DFT results

## Zr3NbC2N2 (R-3m), Mo substituting for Nb, 1 in 4
r2SCAN results
lattice constant a: 3.243 Å
lattice constant c: 31.70 Å
mean distance from the doped site to its 6 nearest neighbours: 2.260 Å
change in volume per atom: -0.563 %

## EuMoO4 (C2/c), P_O center, 1 in 16
PBEsol results
lattice constant a: 7.448 Å
lattice constant b: 11.87 Å
lattice constant c: 5.314 Å
mean distance from the doped site to its nearest neighbour: 2.172 Å
change in volume per atom: 5.550 %

## Heusler TaCo2Al, Pb_Al center, 1 in 8
PBEsol results
lattice constant a: 5.928 Å
mean distance from the doped site to its 8 nearest neighbours: 2.651 Å
change in volume per atom: 2.011 %

## Sc8PdCu2 (C2/m)
r2SCAN results
lattice constant a: 16.01 Å
lattice constant b: 4.736 Å
lattice constant c: 6.320 Å
density: 4.355 g/cm³
mean distance to the nearest neighbour: 2.622 Å
β of the conventional cell: 109.2 °

## WTi2VC4 (P-1), Zr_W center, 1 in 4
r2SCAN results
lattice constant a: 3.048 Å
lattice constant b: 5.269 Å
lattice constant c: 5.293 Å
mean distance from the doped site to its 6 nearest neighbours: 2.222 Å
change in volume per atom: 1.704 %

## Ta3B4 (Immm), Cu substituting for Ta (7-fold site), 1 in 15
r2SCAN results
lattice constant a: 3.110 Å
lattice constant b: 3.291 Å
lattice constant c: 13.98 Å
mean distance from the doped site to its 7 nearest neighbours: 2.389 Å
change in volume per atom: -0.804 %

## Sr3PbTe4 (P4/mmm)
r2SCAN results
lattice constant a: 4.710 Å
lattice constant c: 13.36 Å

## AgCNS (Pnnm), Se substituting for N, 25% Se
HSE06 results
lattice constant a: 7.460 Å
lattice constant b: 11.89 Å
lattice constant c: 4.207 Å
mean distance from the doped site to its nearest neighbour: 1.751 Å
change in volume per atom: 5.659 %

## HfFeZn4 (F-43m), Ti substituting for Hf, 1 in 4
r2SCAN results
lattice constant a: 6.910 Å
mean distance from the doped site to its 16 nearest neighbours: 2.876 Å
change in volume per atom: -1.142 %

## Mg2Cd4S3Se3 (P2/m)
r2SCAN results
lattice constant a: 6.752 Å
lattice constant b: 3.896 Å
lattice constant c: 9.544 Å

## Ir3S8 (R-3), N_S center (3-fold site), 1 in 24
r2SCAN results
lattice constant a: 7.947 Å
lattice constant c: 9.880 Å
mean distance from the doped site to its 3 nearest neighbours: 2.046 Å
change in volume per atom: -2.182 %

## Sc2S3 (Fddd), Pt_Sc center (site 1 of 2), 1 in 16
HSE06 results
lattice constant a: 7.424 Å
lattice constant b: 10.37 Å
lattice constant c: 22.03 Å
mean distance from the doped site to its 6 nearest neighbours: 2.498 Å
change in volume per atom: -0.623 %

## TiNb3Mo4 (Pmmm), V substituting for Nb (site 1 of 2), 1 in 12
r2SCAN results
lattice constant a: 3.196 Å
lattice constant b: 4.511 Å
lattice constant c: 9.034 Å
mean distance from the doped site to its 8 nearest neighbours: 2.733 Å
change in volume per atom: -0.874 %

## orthorhombic LaTiO3
r2SCAN results
lattice constant a: 5.602 Å
lattice constant b: 7.887 Å
lattice constant c: 5.560 Å
measured: a = 5.607, b = 7.918, c = 5.625 Å (orthorhombic GdFeO3-type perovskite, 298 K, Pnma setting, diffraction, on the paper's own axes)

## In5GaN5Sb (P3m1)
r2SCAN results
lattice constant a: 3.640 Å
lattice constant c: 18.23 Å

## PdAu2Sn3 (R-3c), Ga_Sn center, 16.7% Ga
r2SCAN results
lattice constant a: 7.239 Å
lattice constant c: 16.89 Å
mean distance from the doped site to its 6 nearest neighbours: 2.694 Å
change in volume per atom: -2.869 %

## Ba3ScSn2O9 (P-3m1), F_O center (next to 2 Sn), 1 in 18
r2SCAN results
lattice constant a: 5.867 Å
lattice constant c: 7.201 Å
mean distance from the doped site to its 2 nearest neighbours: 2.271 Å
change in volume per atom: 0.344 %

## RuCo4Al5 (Cmmm)
PBEsol results
lattice constant a: 4.029 Å
lattice constant b: 20.12 Å
lattice constant c: 2.885 Å
density: 6.698 g/cm³
mean distance to the nearest neighbour: 2.447 Å
mean distance from Al to its 8 nearest neighbours: 2.477 Å

## Pt4Cu2Al9 (P-1), Ag_Cu center, 1 in 4
r2SCAN results
lattice constant a: 4.222 Å
lattice constant b: 6.659 Å
lattice constant c: 8.881 Å
mean distance from the doped site to its 11 nearest neighbours: 2.722 Å
change in volume per atom: 1.481 %

## Ta2AlC MAX phase, Cd_Ta center, 1 in 16
r2SCAN results
lattice constant a: 3.082 Å
lattice constant c: 14.04 Å
mean distance from the doped site to its 3 nearest neighbours: 2.507 Å
change in volume per atom: 1.094 %

## Pd5Al3 (Pbam), Sn_Al center (8-fold site), 1 in 12
r2SCAN results
lattice constant a: 5.410 Å
lattice constant b: 10.59 Å
lattice constant c: 4.065 Å
mean distance from the doped site to its 8 nearest neighbours: 2.651 Å
change in volume per atom: 1.893 %

## Fe5Co2Pd2Ni (P4/mmm)
r2SCAN results
lattice constant a: 2.727 Å
lattice constant c: 16.61 Å

## Ta2CrMn3 (R-3m), vanadium incorporated on the Ta sublattice, 1 in 8
r2SCAN results
remark: doubtful
lattice constant a: 4.955 Å
lattice constant c: 11.59 Å
mean distance from the doped site to its 16 nearest neighbours: 2.874 Å
change in volume per atom: -1.205 %

## Ti5Ga2C3 (R-3m)
r2SCAN results
lattice constant a: 3.075 Å
lattice constant c: 47.40 Å

## stannite-type Cu2ZnGeSe4, Co_Cu center, 1 in 8
r2SCAN results
lattice constant a: 5.604 Å
lattice constant c: 11.19 Å
mean distance from the doped site to its 4 nearest neighbours: 2.389 Å
change in volume per atom: 0.768 %

## PdTl2F6 (P-3m1), In_Tl center, 1 in 6
HSE06 results
lattice constant a: 6.016 Å
change in volume per atom: 0.302 %

## Zr5In3 (Fmmm)
r2SCAN results
lattice constant a: 6.554 Å
lattice constant b: 8.303 Å
lattice constant c: 13.13 Å
density: 7.444 g/cm³
mean distance to the nearest neighbour: 3.086 Å
shortest distance between two atoms: 3.079 Å

## Zr8Al2C3N3 (P-3m1), P_C center (site 1 of 2), 1 in 9
r2SCAN results
lattice constant a: 3.321 Å
lattice constant c: 25.09 Å
mean distance from the doped site to its 6 nearest neighbours: 2.467 Å
change in volume per atom: 1.512 %

## Hf3AuCu2Zn3 (P31m), Sc_Hf center, 1 in 9
r2SCAN results
lattice constant a: 6.952 Å
lattice constant c: 3.531 Å
mean distance from the doped site to its 11 nearest neighbours: 2.895 Å
change in volume per atom: 0.268 %

## HfTaNb4N6 (P-6m2), C_N center (next to 3 Nb and 3 Ta), 1 in 24
r2SCAN results
lattice constant a: 2.995 Å
lattice constant c: 16.69 Å
mean distance from the doped site to its 6 nearest neighbours: 2.205 Å
change in volume per atom: 0.160 %

## CaPdIn (P31m), Au_Pd center (next to 3 Ca and 6 In), 1 in 9
r2SCAN results
lattice constant a: 7.546 Å
lattice constant c: 4.144 Å
mean distance from the doped site to its 9 nearest neighbours: 2.945 Å
change in volume per atom: 0.762 %

## Cd4Zn2STe5 (Cm), P_Te center (site 1 of 5), 1 in 15
r2SCAN results
lattice constant a: 19.38 Å
lattice constant b: 4.395 Å
lattice constant c: 8.852 Å
mean distance from the doped site to its 4 nearest neighbours: 2.453 Å
change in volume per atom: -1.893 %